## ordered Ga0.75Al0.25Se0.625S0.375 [P3m1], P = 2 GPa
HSE06+D3 results
volumetric change: -6.563 %

## Zr2V3Cr [R-3m]
HSE06 results
DOS near E_F (about ±0.2 eV): 0.608 states/eV per atom

## PdPtSn2S6 [Cm]
SCAN0 results
theoretical lowest direct band-gap energy E_dir: 3.123 eV

## CdI2-type ZrTe2, sheared by +3.6% between the [11-20] and [1-100] axes
HSE06+D3(BJ) results
theoretical band-gap energy: 0.0 eV

## Mg4ZnSe5 [R3m]
PET-OMAD-S (machine-learned potential) results
compression modulus: 49 GPa

## CO2 [Pbcn], at 2 GPa
LDA results
remark: without LO-TO splitting
highest-frequency Γ mode without LO–TO splitting: 2406 cm⁻¹
experiment: CO2 (alpha-CO2 (cubic), Pa-3): highest zone-centre phonon 2344 cm⁻¹ (film, 65 K, infrared transmission spectroscopy)

## Ca4ZnS5 [R-3m]
PET-MAD-S 1.6 (machine-learned potential) results
ΔE_f: -2.1 eV per atom

## Mo6Ru7 [R-3m]
optB88-vdW results
remark: doubtful: it includes the strain energy of another functional's geometry
ΔE_f: 0.1 eV per atom

## Ni3AuIn5Sn3 [Cm]
r2SCAN results
density: 8.746 g/cm3
average distance from each atom to its closest neighbor: 2.690 Å
unit cell dimension a: 8.890 Å
unit-cell parameter b: 8.904 Å
unit-cell edge length c: 7.654 Å
lattice angle β of the conventional cell: 125.2 °

## SrPbHf2O6 [Pmma], ordered Pmma structure with 67% unlike-atom pairs
HSE06 results
remark: doubtful: it includes the strain energy of another functional's geometry
total-energy difference E − E(ordered Imm2): 1.092 meV per atom

## Ta2Pt [I4/mcm]
SOGGA results
lowest zone-center optical phonon frequency (negative if imaginary): 79.56 cm⁻¹

## Bi2Se2Te [Pm]
r²SCAN+D3(BJ) results
unit cell dimension a: 7.301 Å
unit-cell parameter b: 4.227 Å
unit-cell edge length c: 10.33 Å
density: 7.521 g/cm3
average distance from each atom to its closest neighbor: 2.925 Å
lattice angle β of the conventional cell: 103.1 °
experiment: Bi2Se2Te (skippenite, R-3m): density 7.94 g/cm³ (calculated from X-ray cell)

## RbLiTeBr4Cl2 [C2]
vdW-DF-cx results
theoretical band-gap energy: 2.7 eV

## Li2SnO3 [Cmc21]
PBEsol+D3(BJ) results
remark: doubtful: it includes the strain energy of another functional's geometry
ΔE_f: -1.9 eV per atom

## Y2Mo2O7 pyrochlore, biaxial ε_∥ = +1%, (001) plane
HSE06 results
total magnetic moment per atom: 0.4 Bohr magnetons per atom

## Sc3Al3WO12 [R3]
r2SCAN results
cell volume per atom: 10 Å³ per atom